With HSE06@PBE, we obtain for NaK4Cl5 (space group C2/m) (-2% (001) biaxial strain) a theoretical band gap of 6.3 eV.
With DFT-PBE, we obtain for Ni9Dy4Si4P (space group R-3m) a formation energy of -0.7 eV/atom.
With DFT-PBE, we obtain for FeCrO3 (space group R3c) (under biaxial strain of +2% in the (0001) plane, other dimensions fixed) a net magnetic moment of 0.0 μB/atom.
Calculations on alpha-MoHg2O4 (+2.4% [001] uniaxial strain, lateral dimensions fixed) with rev-vdW-DF2 yield a theoretical smallest direct gap of 1.746 eV.
Calculations on Al8Au4Y (space group I4/mmm) with PET-OMat-S (machine-learned potential) (remark: without LO-TO splitting) yield a highest zone-center phonon frequency of 401 cm-1.
With DFT-PBEsol, we obtain for RhMo (space group R-3m) (+1% (0001) biaxial strain) a lowest optical phonon at the zone centre (negative if imaginary) of 112.2 cm⁻¹.
Experimentally, ZrSiO4 (I41/amd) has a volume of 10.94 Å³/atom (diffraction). Calculations on ZrSiO4 (space group P2/c) with DFT-PBE yield a volume of 12 Å³/atom.
In experiments on unstrained MoP (P-6m2), the band gap is 0 eV (a metal, no gap). With DFT-PBEsol, we obtain for MoP (space group P-6m2) (+3.6% uniaxial strain along [11-20]) a theoretical band gap of 0.0 eV.
Calculations on Sc2InN3 (space group P4/mmm) (+3% uniaxial strain along [001]) with MACE-MPA-0 (machine-learned potential) (remark: without LO-TO splitting) yield a highest zone-center phonon frequency of 531 cm-1.
With PET-OMat-S (machine-learned potential), we obtain for Ni3CoB2 (space group Fmm2) a shear modulus (Hill average) of 100.9 GPa and a Young's modulus (Hill average) of 267.7 GPa.
When PbCl2 (Pnma) is measured, the band gap is 4.86 eV (orthorhombic, 5 K, from n=1 and n=2 excitons, assumed hydrogenic, exciton series). With PBE0@PBE, we obtain for orthorhombic PbCl2 a theoretical band gap of 5.5 eV.
Calculations on Hg3Cu6As4S12 (space group R3) with MACE-MPA-0+D3(BJ) (machine-learned potential) yield a lowest optical phonon at the zone centre (negative if imaginary) of 35.11 cm⁻¹.
With DFT-PBEsol, we obtain for V4CaO8 (space group R-3m) a net magnetic moment of 0.3 μB/atom.
Calculations on Al5W2N7 (space group P-6m2) (same cell size and shape as W2Mo5N7) with DFT-PBEsol yield a theoretical band gap of 0.0 eV.
With GW (G0W0@PBE), we obtain for HfPtSi (space group F-43m) (+1% biaxial strain in the (110) plane) a theoretical band gap of 1.5 eV.
With MACE-MPA-0 (machine-learned potential), we obtain for PbGaO2 (space group P6_3/mmc) a formation energy of -1.1 eV/atom.